First-principles data

Q: What does r2SCAN give for Hf3Ir2Pt7 (space group P4/mmm)?
A: The density ρ is 19.93 g cm⁻³, the decomposition energy ΔE_d (compound minus competing phases) is 14 meV per atom, the cohesive energy is 7.16 eV atom⁻¹ and the total density of states (TDOS) at E_F is 0.53 per eV per atom.

Task: estimate the HSE06 result for Ca2GaTaO6 (space group R-3, No. 148).
Answer: net spin moment 0.0 μ_B/atom

Q: What does r2SCAN+rVV10 give for cesium metaphosphate (space group Pca2_1, No. 29)?
A: The E_form is -2.5 eV atom⁻¹.
Experiment gives CsPO3 (P21/c) a formation enthalpy of -1241 kJ/mol (298.15 K, National Bureau of Standards evaluation).

Task: estimate the PBEsol result for CsNb2O4 (space group Pmm2, No. 25).
Answer: density ρ 5.75 g cm⁻³ and total density of states (TDOS) at E_F 0.53 per eV per atom

Q: What does r2SCAN give for TiCoH4 (space group I4_1/amd, No. 141)?
A: The calculated bandgap energy is 0.0 eV.

Q: What does r2SCAN give for Ti5Mo2C3N4 (space group R-3m, No. 166)?
A: The bulk elastic modulus is 311 GPa.

Task: estimate the PBE result for Sc3Ir9B4 (space group R-3m, No. 166).
Answer: E_form -0.5 eV atom⁻¹

Q: What does r2SCAN give for Nb5Al4C8 (space group R-3m, No. 166)?
A: The net spin moment is 0.0 μ_B/atom.

Task: estimate the r2SCAN+D4 result for germanium phosphide (space group I4mm, No. 107).
Answer: density ρ 4.86 g cm⁻³, decomposition energy ΔE_d (compound minus competing phases) 111 meV per atom and total density of states (TDOS) at E_F 0.25 per eV per atom
Experimentally, GeP (tetragonal high-pressure phase (distorted NaCl), quenched, I4mm) has a density of 4.9 g/cm³ (X-ray density).

Q: What does PBE give for Nb3Ir2Si3 (space group Cmcm) (no spin)?
A: The atomic volume is 15 Å³ per atom.

Task: estimate the r2SCAN+rVV10 result for CuFeOF3 (space group P-1, No. 2).
Answer: E_form -2.0 eV atom⁻¹

Q: What does r2SCAN give for Ba2NiTcO6 (space group Fm-3m, No. 225)?
A: The density ρ is 6.79 g cm⁻³, the decomposition energy ΔE_d (compound minus competing phases) is -17 meV per atom, the cohesive energy is 5.43 eV atom⁻¹ and the total density of states (TDOS) at E_F is 0.48 per eV per atom.

Task: estimate the PBE result for La2MnGaO6 (space group P2_1/c, No. 14).
Answer: site magnetic moment (max.) 3.13 μ_B, spontaneous magnetization 0.00 T and E(lowest non-FM order) − E(FM) -1.5 meV per magnetic atom

Task: estimate the r2SCAN result for CoMnN2 (space group R3m, No. 160).
Answer: site magnetic moment (max.) 2.06 μ_B, spontaneous magnetization 0.00 T and magnitude of the spin polarization at the Fermi level 65 %

Q: What does r2SCAN give for CaOsSiO5 (space group C2/c, No. 15)?
A: The atomic volume is 12 Å³ per atom.

Q: What does r2SCAN+U give for LiCo2P3O10 (space group P2_1/m, No. 11)?
A: The density ρ is 3.60 g cm⁻³ and the decomposition energy ΔE_d (compound minus competing phases) is -5 meV per atom.